Simulation summary

Formula & Symmetry & Case & Theory & Remark & Result & lab value \\
\hline
trigonal Te2 Zr1 & P$\bar{3}$m1, No. 164 & - & LDA & - & density of states within about 0.2 eV of the Fermi level 0.314 states/eV per atom; mean Fermi velocity 5.272 10⁵ m/s & - \\
cubic Cd & Fm$\bar{3}$m, No. 225 & - & LDA & - & density of states within about 0.2 eV of the Fermi level 0.364 states/eV per atom & - \\
Al1 As1 & - & - & r2SCAN & - & volume 22.9 Å³/atom & volume 22.67 Å³/atom (diffraction) \\
orthorhombic In1 Na3 S2 & Pmmm, No. 47 & - & MACE-MPA-0 (machine-learned potential) & without LO-TO splitting & highest zone-center phonon 307 cm-1 & - \\
TaWSe4 & P2/m & - & LDA & - & volume 20.0 Å³/atom & - \\
thortveitite-type Cd$_{2}$As$_{2}$O$_{7}$ & - & under biaxial strain of -0.75% in the (001) plane & LDA & - & theoretical smallest direct gap 2.154 eV & - \\
rhombohedral ordered SnSe$_{0.5}$Te$_{0.5}$ & R$\bar{3}$m, No. 166 & - & PBE & - & volume 30.7 Å³/atom & - \\
orthorhombic Cu3 Ge1 O6 Sn2 & Pmm2, No. 25 & pressurized to 6 GPa & PBE+D3(BJ) & doubtful & magnetic moment 0.13 μB/atom & - \\